Calculated properties

Within r²SCAN, CsTcF6 (space group R-3m) (remark: doubtful: the average over energy may be far from the value at the Fermi level itself, and can even change the other way) is found to have a density of states N(E) averaged over approximately EF ± 0.2 eV of 1.935 states/eV per atom.
MoPd8 (space group I4/mmm, tetragonal) (+1.5% equibiaxial strain in (001), other strain components zero) was studied in r²SCAN, where its mean in-plane stress (negative in compression) equals 5.759 GPa.
silicon monoselenide (SiSe) (space group P63mc, hexagonal) was studied in HSE (remark: doubtful: it includes the strain energy of another functional's geometry), where its heat of formation equals 0.31 eV per atom.
Within SevenNet-l3i5 (machine-learned potential), Ba2SiGeTe6 (space group P1, triclinic) is found to have an atomic volume of 38.5 Å^3/atom.
Ba2GaO3Br (space group P4/nmm, tetragonal) (under 6 GPa) was studied in revPBE0, where its calculated minimum direct band gap equals 4.548 eV.
K2NaHfOF5 (space group I4mm, tetragonal) was studied in DD-PBE0, where its calculated minimum direct band gap equals 9.132 eV.
Pb2YNbO6 (space group C2/m) was studied in HSE, where its calculated minimum direct band gap equals 3.277 eV.
Within r²SCAN, Cu2HgSiSeTe3 (space group Cm, monoclinic) (Cm atomic arrangement with 50% mixed pairs) is found to have a heat of formation of -0.11 eV per atom.
Within r2SCAN+D3(BJ), Hf5Se9Te (space group P3m1, trigonal) (+2% equibiaxial strain in (0001), other strain components zero) is found to have an average distance from each atom to its closest neighbor of 2.693 Å, a shortest Hf–neighbor distance in the first coordination shell of 2.657 Å and a largest Hf–ligand distance in the first coordination shell of 2.879 Å.
Within r2SCAN+D3(BJ), SnZrS2Se2 (space group C2/m, monoclinic) is found to have a density of states N(E) averaged over approximately EF ± 0.2 eV of 0.126 states/eV per atom.
In experiments on LaScO3 (Pnma), the band gap is 6.0 eV (onset of optical conductivity). Within HSE, lanthanum scandium oxide (LaScO3) (space group P3m1, trigonal) is found to have a calculated minimum direct band gap of 5.418 eV.
InAl4As4Sb (space group I-4m2, tetragonal) (under 8 GPa) was studied in DSH, where its E_onset (α = 10 μm⁻¹) equals 3.416 eV, its reflectance at 589 nm equals 26.97 %, its refractive index at 589 nm equals 3.160, its extinction coefficient κ (λ = 589 nm) equals 0.018 and its refractive index at 193 nm equals 1.815.
Within EAM (force field), Ta4CoCu3Al4 (space group Amm2, orthorhombic) (under 20 GPa) is found to have an atomic volume of 13.4 Å^3/atom.
Within r²SCAN, C7H10Se5 (space group P1, triclinic) is found to have a direction-averaged hole mass mh (harmonic mean) of 2.089 m0.
Within HSE, CaReF6 (space group R-3, rhombohedral) (uniaxially strained by -1.6% along [0001]) (remark: doubtful: the cell may not be fully relaxed) is found to have a calculated bandgap of 4.05 eV.
Pb2HgSnS4 (space group Pmm2) was studied in HSE, where its density of states N(E) averaged over approximately EF ± 0.2 eV equals 0.051 states/eV per atom.
Mg3YTe4 (space group Cmmm) was studied in HSE, where its heat of formation equals -1.07 eV per atom.
Within WC, MgCdBe2Se4 (space group P3m1, trigonal) is found to have an atomic volume of 21.8 Å^3/atom.
PtAg (space group Fd-3m, cubic) was studied in vdW-DF3-opt2, where its atomic volume equals 16.0 Å^3/atom.
C3Te8 (space group P-1, triclinic) (under 1 GPa) was studied in HSE06+D3, where its calculated minimum direct band gap equals 0.926 eV.
Within r²SCAN, BaSrS2O8 (space group P-3m1) is found to have an elastic constant C33 of 80.66 GPa, an elastic constant C44 of 30.53 GPa, a ν (Hill average) of 0.323, a polycrystalline longitudinal sound velocity of 4.919 km/s, a transverse elastic wave velocity in the polycrystal of 2.515 km/s and a Debye temperature from elastic wave velocities of 326.9 K.
Within HSE, BeHgZn3Se5 (space group Imm2, orthorhombic) is found to have a calculated minimum direct band gap of 1.879 eV.
CdZrN2 (space group I41/amd, tetragonal) (uniaxially strained by +1% along [001]) was studied in r²SCAN, where its atomic volume equals 13.1 Å^3/atom.
IrMo7 (space group Fm-3m, cubic) was studied in PBEsol+DMFT, where its largest persistent d-electron local moment in the paramagnet equals 0.122 μ_B, its largest instantaneous d-electron local moment equals 1.776 μ_B and its QP mass enhancement equals 1.114.